Computed values

LDA run on Sc2SbBi (P63/mmc), at 4 GPa (remark: without LO-TO splitting) finished: highest Γ-point phonon frequency = 268 cm-1
PET-OMAD-S (machine-learned potential) run on B3AlPSb3 (R3m) finished: ΔHf = 0.34 eV/atom
optB88-vdW run on TaS2H (R3m, #160) finished: single-crystal elastic constant C13 = 11.56 GPa, single-crystal elastic constant C33 = 48.68 GPa, single-crystal elastic constant C44 = 13.89 GPa, ν_VRH = 0.244
PBEsol run on NaNbO2 (P6_3/mmc, #194) finished: V/N = 10.8 Å3/atom; vs measured: volume 11.01 Å³/atom (diffraction)
PBEsol run on Sr3As2 (P-3m1), on the lattice of Ca3As2 (remark: doubtful) finished: εs = 14.4
r²SCAN run on SnSi6C (Cm, #8) finished: ΔHf = 0.22 eV/atom
SevenNet-l3i5+D3(BJ) (machine-learned potential) run on NaLiCdTiO4 (I-4, #82) finished: V/N = 13.5 Å3/atom
HSE06 run on α-ThSi2-type LaSi2 finished: V/N = 21.7 Å3/atom
HSE06 run on ScB4N5 (I-4m2, #119) finished: calculated band gap = 1.00 eV
PBEsol run on W6PtGa (Pm-3) finished: lowest Γ-point phonon frequency excluding acoustic modes (imaginary reported as negative) = 103.6 cm-1, EPC constant λ = 0.327, conduction-electron mean free path at 300 K = 5.919 nm
PBEsol run on Mn2AlB2 MAB phase (Cmmm, #65) (remark: without LO-TO splitting) finished: highest Γ-point phonon frequency = 924 cm-1
r²SCAN run on GeSi8C (R3m, #160), at 4 GPa finished: unit cell dimension a = 3.679 Å, c-axis lattice parameter = 45.46 Å, density = 2.892 g/cc, average distance from each atom to its closest neighbor = 2.201 Å, min. C–1NN distance = 1.900 Å, largest C–ligand distance in the first coordination shell = 1.900 Å
PBEsol run on L12 Pt3Cd (remark: doubtful) finished: Fermi-surface average of vF = 3.976 10⁵ m/s
PBEsol run on Nb3V2Cr (Cmmm, #65), +3.6% biaxial strain in the (001) plane finished: V/N = 15.5 Å3/atom
r²SCAN+rVV10 run on YCo2BSi (I4mm, #107) finished: DOS within ~0.2 eV of EF = 0.399 states/eV per atom
HSE06 run on Mg4AuAl (I422, #97) (remark: without LO-TO splitting) finished: highest Γ-point phonon frequency = 332 cm-1
HSE06 run on ZnTiO3 (R3c), on the lattice of ZnSnO3 finished: calculated band gap = 4.67 eV; vs measured: unstrained ZnTiO3 (R-3): band gap 3.06 eV
LDA run on SrIr2In2 (I4/mmm, #139) finished: DOS within ~0.2 eV of EF = 0.451 states/eV per atom
TM run on ordered Si0.5Sn0.5 (P-6m2, #187), +1% biaxial strain in the (0001) plane finished: V/N = 27.0 Å3/atom
rVV10 run on ZnBiBr (Cmcm, #63), on the lattice of ZnBiI finished: lowest Γ-point phonon frequency excluding acoustic modes (imaginary reported as negative) = 13.00 cm-1
r²SCAN run on Hf3S (R-3c, #167), on the lattice of Ti3S finished: average distance from each atom to its closest neighbor = 2.306 Å, average distance from the Hf site to its 2 nearest neighbors = 2.306 Å
sX-LDA run on SrCu2O2 (I41/amd), +1.6% uniaxial strain along [110] finished: calculated band gap = 3.38 eV; vs measured: unstrained SrCu2O2 (I41/amd): band gap 3.3 eV (298 K)
rev-vdW-DF2 run on GaBNAs (P-6m2, #187) (remark: doubtful: the gap is so narrow that the bands may be crossed or inverted) finished: calculated minimum vertical band gap = 0.311 eV
rev-vdW-DF2 run on Zr2TiS3H3I3 (Cm, #8), on the lattice of Zr2TiS3H3Br3 finished: calculated band gap = 1.10 eV
SCAN run on MgLa2Y (P4mm, #99), +1.6% biaxial strain in the (001) plane finished: DOS within ~0.2 eV of EF = 1.266 states/eV per atom, Fermi-surface average of vF = 2.864 10⁵ m/s, energy difference ΔE with respect to the unstrained lattice = 1.017 meV per atom, ⟨σ∥⟩ (tension positive) = 0.422 GPa
PBEsol run on Zr4C2SbTe (P-6m2, #187) finished: ΔHf = -0.95 eV/atom
PET-OMat-S (machine-learned potential) run on TiCoAgCu (P4mm, #99) (remark: without LO-TO splitting) finished: highest Γ-point phonon frequency = 249 cm-1
AM05 run on Ba2CaB2O6 (R-3m) finished: calculated band gap = 4.38 eV
MEAM (force field) run on beta-CoAl, +1.5% shear strain between [001] and [110] (remark: without LO-TO splitting) finished: highest Γ-point phonon frequency = 315 cm-1
PBEsol run on Ba2SrPbSe4 (P2/m, #10), +1.5% biaxial strain in the (001) plane finished: lowest Γ-point phonon frequency excluding acoustic modes (imaginary reported as negative) = 37.44 cm-1, ε∞ (isotropic average) = 6.869, static refractive index n(0) averaged over directions = 2.621
r²SCAN run on NbP2 (Immm, #71) finished: DOS within ~0.2 eV of EF = 0.146 states/eV per atom, direction-averaged Drude plasma frequency = 1.925 eV, direction-averaged resistivity scaling figure of merit (ρ0λ) = 58.43 10⁻¹⁶ Ω m²
PET-OMat-S (machine-learned potential) run on CoMn (Pm-3m, #221) (remark: without LO-TO splitting) finished: highest Γ-point phonon frequency = 264 cm-1